Calculated properties

CsBiF6 (cesium bismuth fluoride) (space group No. 148), (11-20) slab, 4.0 Å thick layer by HSE06@PBE → calculated Eg^dir 5.717 eV
Pb5Se4Te (space group No. 12) by HSE06 → calculated Eg^dir 0.786 eV
SSe2Sn4Te (space group No. 6), atomically thin sheet, 1 monolayer by HSE06@PBE → calculated Eg^dir 1.448 eV
wurtzite GaP, (11-20) slab, 7.7 Å thick layer by HSE06@PBE → calculated Eg^dir 2.587 eV [lab value: GaP (P63mc): band gap 2.19 eV (nanostructure, film, 10 K, photoluminescence excitation)]
wurtzite InN (space group P63mc), (10-10) surface, 12.2 Å film by PBE → calculated Eg^dir 0.193 eV [lab value: bulk InN (P63mc): band gap 0.7 eV (photoluminescence)]
WZ AlAs, (10-10) slab, 10.5 Å thick layer by HSE06@PBE → calculated Eg^dir 2.362 eV [lab value: bulk AlAs (F-43m): smallest direct gap 3.01 eV (300 K)]
KMo3Te3 (potassium molybdenum telluride) (space group No. 176), (0001) slab, 4.6 Å thick layer by PBEsol (remark: doubtful: the gap is so narrow that the bands may be crossed or inverted) → calculated Eg^dir 0.051 eV
In3AsSb2 (space group P3m1), (11-20) surface, 9.0 Å film by PBE → calculated Eg^dir 0.771 eV
In2AlAs3 (space group P3m1), (11-20) surface, 6.4 Å film by HSEsol → calculated Eg^dir 1.314 eV
YCuTe2 (yttrium copper telluride) (space group No. 156), (11-20) slab, 6.4 Å thick layer by LDA → calculated Eg^dir 0.844 eV
GeO4Si (space group No. 7) by PBE0@PBE → calculated Eg^dir 7.000 eV
ClKO3 (space group No. 62), (100) slab, 20.7 Å thick layer by PBE → calculated Eg^dir 5.359 eV [lab value: bulk ClKO3 (P21/m): band gap 8.0 eV (reflection and photoemission yield spectra)]
CCsNS (space group No. 62), (100) slab, 11.9 Å thick layer by HSE06@PBE → calculated Eg^dir 5.168 eV
Hf2S3Se5Sn2 (space group No. 8), atomically thin sheet, 2-layer slab by r²SCAN+D3(BJ) → calculated Eg^dir 1.581 eV
matlockite-type BrFSr, (100) slab, 8.3 Å thick layer by rVV10 → calculated Eg^dir 3.998 eV
Mo3Se2S4 (space group P1) by HSE06@PBE → calculated Eg^dir 1.535 eV
LaScAl2O6 (lanthanum scandium aluminum oxide) (space group No. 44) by HSE06 → calculated Eg^dir 5.523 eV
Mo2S3Se (space group Pm) by r²SCAN → calculated Eg^dir 1.618 eV
BiSbSe3 (space group No. 160), atomically thin sheet, 2-layer slab by HSE06@PBE → calculated Eg^dir 0.700 eV
CdZnTe2 (space group P3m1), (11-20) surface, 9.0 Å film by WC → calculated Eg^dir 1.850 eV
BP (space group No. 187), atomically thin sheet, 1 monolayer by HSE06@PBE → calculated Eg^dir 1.376 eV [lab value: BP (F-43m): smallest direct gap 4.25 eV (film, photo- and electroreflectance)]
GaAl2As3 (gallium aluminum arsenide) (space group No. 156), (11-20) slab, 6.0 Å thick layer by HSE06@PBE → calculated Eg^dir 1.125 eV
AlBNP (space group No. 156), (11-20) slab, 4.8 Å thick layer by PBE → calculated Eg^dir 1.613 eV
TiO2 (titanium oxide) (space group No. 62), (010) slab, 3.8 Å thick layer by HSE03 → calculated Eg^dir 4.867 eV [lab value: bulk TiO2 (anatase, I41/amd): smallest direct gap 3.5 eV]
vacancy-ordered double perovskite Cl6Cs2Pb (space group No. 225), (110) slab, 11.5 Å thick layer by HSE06@PBE → calculated Eg^dir 2.547 eV
TeO2 (space group P43212) by HSE06@PBE → calculated Eg^dir 4.175 eV [lab value: smallest direct gap 3.79 eV (alpha-TeO2 (paratellurite), powder, diffuse reflectance spectroscopy)]
orthorhombic GeS, atomically thin sheet, 4-layer slab by HSE06@PBE → calculated Eg^dir 1.943 eV [lab value: bulk GeS (Pnma): smallest direct gap 1.6 eV (single crystal, room-temperature absorption)]
AlAs3In4P2 (space group No. 5), (100) slab, 14.0 Å thick layer by PBEsol → calculated Eg^dir 0.986 eV
Ga2InPAs2 (space group I-4m2), (100) surface, 6.1 Å film by PBE+D3(BJ) (remark: doubtful: the gap is so narrow that the bands may be crossed or inverted) → calculated Eg^dir 0.739 eV
monoclinic HfO2, (010) slab, 10.4 Å thick layer by PBE0@PBE → calculated Eg^dir 4.043 eV [lab value: bulk HfO2 (monoclinic, P21/c): smallest direct gap 5.61 eV (powder, 300 K, diffuse reflectance)]
Ag2CO3 (space group No. 11), (001) slab, 14.8 Å thick layer by HSE06@PBE → calculated Eg^dir 2.192 eV
O4SiTi (space group No. 65) by PBEsol+U → calculated Eg^dir 1.439 eV